First-principles data

[HSE06 hybrid DFT] LaMnAsO6 in No. 149 (remark: without LO-TO splitting): maximum zone-center phonon frequency (no LO-TO splitting) = 747 cm⁻¹
[DFT-LDA] BaSrSi in No. 216: average volume per atom = 37.2 A^3/atom
[B1WC] In2GaAlAs4 in No. 8: theoretical VBM–CBM gap = 0.88 eV
[TM] ZnTiIrGa in No. 216: direction-averaged hole mass mh (harmonic mean) = 0.526 m_e
[DFT (PBEsol)] CuZn2Si in No. 25, on the lattice of CuZn2Al: theoretical VBM–CBM gap = 0.00 eV
[r2SCAN meta-GGA] ceria (CeO2), -3% biaxial strain in the (110) plane: average volume per atom = 13.0 A^3/atom; vs experimental value: unstrained CeO2 (Fm-3m): volume 13.20 Å³/atom (diffraction)
[DFT (PBEsol)] Ti2SeS in No. 74, on the lattice of Zr2SeS (remark: without LO-TO splitting): maximum zone-center phonon frequency (no LO-TO splitting) = 307 cm⁻¹
[SevenNet-l3i5+D3(BJ) (machine-learned potential)] Na2AgI3 in No. 71: average volume per atom = 30.6 A^3/atom